{"compound": "TaNbN", "space_group": "P4/nmm, #129", "method": "r2SCAN meta-GGA", "bulk resistivity at room temperature [uOhm cm]": 23.7}
{"compound": "TaVN", "space_group": "P4/nmm", "method": "GGA-PBEsol", "bulk resistivity at room temperature [uOhm cm]": 15.1}
{"compound": "hcp Mg", "system": "+1% equibiaxial strain in (0001)", "method": "r2SCAN meta-GGA", "bulk resistivity at room temperature [uOhm cm]": 4.3, "measured": "unstrained Mg (hexagonal, P63/mmc): resistivity = 4.45 μΩ cm (298 K)"}
{"compound": "TaW2", "space_group": "I4/mmm", "method": "GGA-PBEsol", "bulk resistivity at room temperature [uOhm cm]": 3.6}
{"compound": "B1 ZrC", "method": "GGA-PBEsol", "bulk resistivity at room temperature [uOhm cm]": 16.1, "measured": "resistivity = 42 μΩ cm (cubic (A1))"}
{"compound": "shandite-type Ni3Sn2S2", "space_group": "R-3m, #166", "system": "+1.5% (0001) biaxial strain, out-of-plane dimension fixed", "method": "GGA-PBEsol", "bulk resistivity at room temperature [uOhm cm]": 52.4, "measured": "unstrained Ni3Sn2S2 (R-3m): resistivity = 40 μΩ cm (polycrystal, 98% dense, 300 K, Linseis LSR3-800)"}
{"compound": "AlB2-type NbB2", "space_group": "P6/mmm, #191", "system": "+2% (11-20) biaxial strain, out-of-plane dimension fixed", "method": "r2SCAN meta-GGA", "bulk resistivity at room temperature [uOhm cm]": 12.8, "measured": "unstrained NbB2 (P6/mmm): resistivity = 12 μΩ cm (293 K)"}
{"compound": "α-Ca", "system": "shear strain of +4.5% between the [001] and [110] directions", "method": "GGA-PBEsol", "bulk resistivity at room temperature [uOhm cm]": 9.3, "measured": "unstrained Ca (fcc, Fm-3m): resistivity = 3.43 μΩ cm"}
{"compound": "Ti2AlN", "space_group": "P6_3/mmc, #194", "system": "-2.4% equibiaxial strain in (0001)", "method": "GGA-PBEsol", "bulk resistivity at room temperature [uOhm cm]": 16.5, "measured": "unstrained Ti2AlN (P63/mmc): resistivity = 25 μΩ cm (ceramic)"}
{"compound": "HfNbC2", "space_group": "R-3m, #166", "method": "GGA-PBEsol", "bulk resistivity at room temperature [uOhm cm]": 18.4}
{"compound": "blue gold (AuIn2)", "system": "+1% uniaxial deformation along [001]", "method": "r2SCAN meta-GGA", "bulk resistivity at room temperature [uOhm cm]": 8.0, "measured": "unstrained AuIn2 (Fm-3m): resistivity = 8 μΩ cm (295 K, quoted from Jan et al.)"}
{"compound": "RhIrAl2", "space_group": "P4/mmm, #123", "method": "GGA-PBEsol", "bulk resistivity at room temperature [uOhm cm]": 5.6}
{"compound": "CrB-type NbB", "space_group": "Cmcm", "system": "+1% uniaxial strain along [010]", "method": "GGA-PBEsol", "bulk resistivity at room temperature [uOhm cm]": 9.2, "measured": "unstrained NbB (Cmcm): resistivity = 65 μΩ cm"}
{"compound": "B2 RhAl", "space_group": "Pm-3m, #221", "method": "GGA-PBEsol", "bulk resistivity at room temperature [uOhm cm]": 4.4}
{"compound": "B2 RuGa", "method": "GGA-PBEsol", "bulk resistivity at room temperature [uOhm cm]": 11.2}
{"compound": "body-centered cubic V", "method": "r2SCAN meta-GGA", "remark": "doubtful", "bulk resistivity at room temperature [uOhm cm]": 33.1, "measured": "resistivity = 19.6 μΩ cm (electrical conductivity)"}